Computed values

[LDA] PrCoGa3 [I4mm, #107]: ΔHf = -0.53 eV atom⁻¹
[r2SCAN] γ-BiB3O6: ΔHf = -2.30 eV atom⁻¹
[r²SCAN+rVV10] Ba2Zn [I4/mmm, #139]: ΔHf = -0.14 eV atom⁻¹
[r²SCAN+rVV10] TaAs [I41md, #109]: ΔHf = -0.66 eV atom⁻¹
[r2SCAN] LiGa3O5 [Cm, #8]: ΔHf = -2.03 eV atom⁻¹
[r²SCAN+rVV10] SrLaRh2Si2 [P4/nmm, #129]: ΔHf = -0.90 eV atom⁻¹
[r²SCAN+rVV10] ordered Sn0.5Ge0.5O2 [P21/c, #14]: ΔHf = -1.89 eV atom⁻¹
[r2SCAN] WAlB [Cmcm, #63]: ΔHf = -0.33 eV atom⁻¹
[r2SCAN] B4AsP3 [P3m1, #156]: ΔHf = -0.37 eV atom⁻¹
[r2SCAN] YMoC [C2/m, #12]: ΔHf = -0.21 eV atom⁻¹
[r2SCAN] rutile-type PdF2 [P42/mnm, #136]: ΔHf = -1.41 eV atom⁻¹; vs measured: formation enthalpy -495 kJ/mol, or -1.71 eV per atom (at 298 K, by solution calorimetry)
[r2SCAN] Cs2Li2GeO4 [P-1]: ΔHf = -1.98 eV atom⁻¹
[r2SCAN] Ti5Sn2C4 [R-3m, #166]: ΔHf = -0.80 eV atom⁻¹
[r²SCAN+rVV10] Ba3PtO [Pnma, #62]: ΔHf = -1.50 eV atom⁻¹
[r²SCAN+rVV10] Ta2SbSe2 [R3m]: ΔHf = -0.55 eV atom⁻¹
[r²SCAN+rVV10] TlScSe2 [R-3m, #166]: ΔHf = -1.46 eV atom⁻¹
[r²SCAN+rVV10] CaSnO3 [R3c, #161]: ΔHf = -2.55 eV atom⁻¹
[r²SCAN+U] PbNiMnO6 [P312]: ΔHf = -1.20 eV atom⁻¹
[LDA] PbTiO3 [P4mm, #99]: ΔHf = -2.62 eV atom⁻¹; vs measured: formation enthalpy -1198.7 kJ/mol, or -2.4847 eV/atom (macedonite, 298.15 K)
[r²SCAN+rVV10] Ba2BiAlO6 [Fm-3m, #225]: ΔHf = -2.54 eV atom⁻¹
[r²SCAN+rVV10] KPt4Ga4 [I4/m]: ΔHf = -0.53 eV atom⁻¹
[r2SCAN] NaSrSb [P4/nmm, #129]: ΔHf = -1.01 eV atom⁻¹
[r2SCAN] YAuTe2 [P3m1, #156]: ΔHf = -0.99 eV atom⁻¹
[PBE] SrPt2 [P6/mmm, #191]: ΔHf = -0.76 eV atom⁻¹
[r2SCAN] CuAl2-type Fe2B: ΔHf = -0.24 eV atom⁻¹; vs measured: formation enthalpy -66.9 kJ/mol (at 298 K)
[r2SCAN] TcAl6 [Cmcm, #63]: ΔHf = -0.28 eV atom⁻¹
[r2SCAN] CsNa2BaH5 [C2, #5]: ΔHf = -0.37 eV atom⁻¹
[r2SCAN] CaNi4Ge2 [P42/mnm, #136]: ΔHf = -0.40 eV atom⁻¹
[r2SCAN] BaAl2H8 [R-3m, #166]: ΔHf = -0.27 eV atom⁻¹
[PBEsol] Rh3Ga4Ge3 [R-3m, #166]: ΔHf = -0.50 eV atom⁻¹
[HSE06+D3] BiCl3 [P-3]: ΔHf = -1.10 eV atom⁻¹; vs measured: BiCl3 (phase not stated): formation enthalpy -379.1 kJ/mol (298 K)
[r2SCAN] TmCuIn [P-62m, #189]: ΔHf = -0.49 eV atom⁻¹